{"compound": "NbTi2Hf2N5", "space_group": "R3m, rhombohedral", "system": "neutral vacant titanium site (site 2 of 2), vs. pure elements, 40 atoms/cell", "method": "PBEsol", "E_form [eV]": 3.12}
{"compound": "Al3Ga2As5 (11-20) surface", "space_group": "Cm, monoclinic", "system": "t_film = 4.0 Å", "method": "LDA", "valence band maximum below the vacuum level [eV]": 5.58}
{"compound": "MnCoP", "space_group": "Pnma", "system": "(010) surface, 3.4 Å film", "method": "PBEsol", "nearest-neighbor distance averaged over all atoms [angstrom]": 2.249, "separation of the film's two opposite outermost atomic planes [angstrom]": 2.002, "shortest interatomic distance [angstrom]": 2.201}
{"compound": "SnHfSi2O8", "space_group": "I-4m2, tetragonal", "method": "MACE-MPA-0 (machine-learned potential)", "B_0 [GPa]": 205}
{"compound": "YLaO3", "system": "(010) surface slab, thickness ≈ 8 Å, indices referred to the ordered cell, Lu substituted for the outermost La", "method": "WC", "EA [eV]": 1.54}
{"compound": "TiSi", "space_group": "Cmmm, orthorhombic", "method": "PBE", "average DOS within approximately ±0.4 eV of the Fermi level [states/eV per atom]": 0.620}
{"compound": "wurtzite GaP (11-20) surface", "system": "t_film = 15.3 Å", "method": "PBEsol", "surface energy [J/m^2]": 0.79, "experiment": "GaP (zinc-blende, F-43m): surface energy = 1.9 J/m² ((110) face)"}
{"compound": "SnIrO4 (100) surface", "space_group": "Cmmm, orthorhombic", "system": "t_film = 13.3 Å", "method": "PBE", "surface energy [J/m^2]": 1.38}
{"compound": "Zn3MgO4", "space_group": "Amm2, orthorhombic", "method": "PBE", "atomic volume [Å^3/atom]": 12.9}
{"compound": "LiPdGa2", "space_group": "Fm-3m", "system": "(110) surface, 8.8 Å film", "method": "PBE", "surface energy [J/m^2]": 0.71}
{"compound": "hcp Y", "space_group": "P63/mmc", "system": "(10-10) surface, 9.3 Å film", "method": "r2SCAN", "remark": "doubtful: it includes the strain energy of another functional's geometry", "surface energy [J/m^2]": 1.06}
{"compound": "InAs", "system": "(10-10) surface slab, ~8 Å thick, outermost As replaced by N", "method": "HSE06@PBE", "calculated band-gap energy [eV]": 0.58}
{"compound": "TiSrO3", "space_group": "P4/mmm, tetragonal", "system": "neutral vacant oxygen site (site 1 of 2), biaxially strained by +1.5% in the (001) plane, cell of 30 atoms", "method": "PBEsol", "remark": "doubtful: the moment doesn't fit the electron count, so bands are partly filled on this k-mesh", "calculated largest energy gap near the Fermi level [eV]": 1.912, "calculated electronic gap between occupied and empty levels [eV]": 0.000, "experiment": "undoped TiSrO3 (Pm-3m): band gap = 3.22 eV (ellipsometry)"}
{"compound": "TiOBr", "space_group": "Pmmn, orthorhombic", "system": "two-dimensional (2D) nanosheet, 2-layer slab", "method": "r²SCAN+rVV10", "work function [eV]": 4.88}
{"compound": "CuAl2 (001) surface", "space_group": "C2/m, monoclinic", "system": "t_film = 4.5 Å", "method": "PBE", "nearest-neighbor distance averaged over all atoms [angstrom]": 2.645, "separation of the film's two opposite outermost atomic planes [angstrom]": 2.491, "shortest interatomic distance [angstrom]": 2.629}
{"compound": "Co2Sr2O5", "space_group": "P4/mmm, tetragonal", "system": "neutral vacant oxygen site (next to 2 Co), supercell size: 36 atoms", "method": "PBE", "mean outward NN displacement Δr around the defect [angstrom]": 0.046, "maximum atomic displacement in the host lattice [angstrom]": 0.149}
{"compound": "SiGe7", "space_group": "P-43m, cubic", "system": "neutral vacant germanium site (next to 4 Ge), Ge-rich limit, 64-atom supercell", "method": "MACE-MPA-0 (machine-learned potential)", "E_form [eV]": 1.88}
{"compound": "ZnGeP2", "space_group": "P-4m2, tetragonal", "system": "neutral lithium interstitial, vs. pure elements, 32 atoms/cell", "method": "PBE", "remark": "doubtful: it includes the strain energy of another functional's geometry", "E_form [eV]": 0.02}
{"compound": "WCr2Si6", "space_group": "C222", "system": "neutral Cr-on-W antisite, 36-atom cell", "method": "PBEsol", "mean outward NN displacement Δr around the defect [angstrom]": -0.045, "maximum atomic displacement in the host lattice [angstrom]": 0.055}
{"compound": "C49 TiSi2", "space_group": "Cmcm", "system": "(001) surface, 7.2 Å film", "method": "MACE-MPA-0 (machine-learned potential)", "surface energy [J/m^2]": 1.89}
{"compound": "YScTa2O8", "space_group": "P2", "method": "SevenNet-0 (machine-learned potential)", "transverse acoustic velocity v_T in polycrystalline form [km s⁻¹]": 2.805, "Debye temperature Θ_D from the average sound velocity [K]": 402.5}
{"compound": "Ni2Ti2GeSi (100) surface", "space_group": "Pmn2_1, orthorhombic", "system": "t_film = 3.7 Å", "method": "SevenNet-l3i5 (machine-learned potential)", "surface energy [J/m^2]": 1.70}
{"compound": "LiSr3AsO6", "space_group": "R-3c", "method": "PBEsol+D3", "remark": "doubtful: it includes the strain energy of another functional's geometry", "ΔH_f [eV per atom]": -2.60}
{"compound": "rhombohedral GeTe (11-20) surface", "system": "t_film = 16.9 Å", "method": "PBE", "surface energy [J/m^2]": 0.25}
{"compound": "MoAs2 (100) surface", "space_group": "C2/m, monoclinic", "system": "t_film = 15.8 Å", "method": "PBEsol", "average DOS within approximately ±0.2 eV of the Fermi level [states/eV per atom]": 0.522}
{"compound": "VGeSn", "space_group": "Fdd2", "system": "(010) surface, 6.7 Å film", "method": "PBEsol", "remark": "doubtful", "net spin moment [μ_B/atom]": 0.28}
{"compound": "Sb2Te3", "space_group": "R-3m, rhombohedral", "system": "two-dimensional (2D) nanosheet, 2-layer slab", "method": "revPBE+D3", "EA [eV]": 4.22}
{"compound": "Al2PAs (11-20) surface", "space_group": "R3m, rhombohedral", "system": "t_film = 9.9 Å", "method": "r²SCAN+D4", "remark": "doubtful: it includes the strain energy of another functional's geometry", "surface energy [J/m^2]": 1.05}
{"compound": "rocksalt InP (001) surface", "space_group": "Fm-3m, cubic", "system": "t_film = 10.9 Å", "method": "r2SCAN", "work function [eV]": 4.77, "experiment": "InP (F-43m): work function = 4.8 eV"}
{"compound": "Au2Ni3 (10-11) surface", "space_group": "R-3m, rhombohedral", "system": "t_film = 7.0 Å", "method": "EAM (force field)", "surface energy [J/m^2]": 1.35}
{"compound": "InGa3Se3S", "space_group": "P3m1", "method": "rVV10", "calculated largest energy gap near the Fermi level [eV]": 0.598, "calculated electronic gap between occupied and empty levels [eV]": 0.598}
{"compound": "Zr2CN (110) surface", "space_group": "P4/mmm, tetragonal", "system": "t_film = 6.9 Å", "method": "r2SCAN", "average DOS within approximately ±0.2 eV of the Fermi level [states/eV per atom]": 0.247}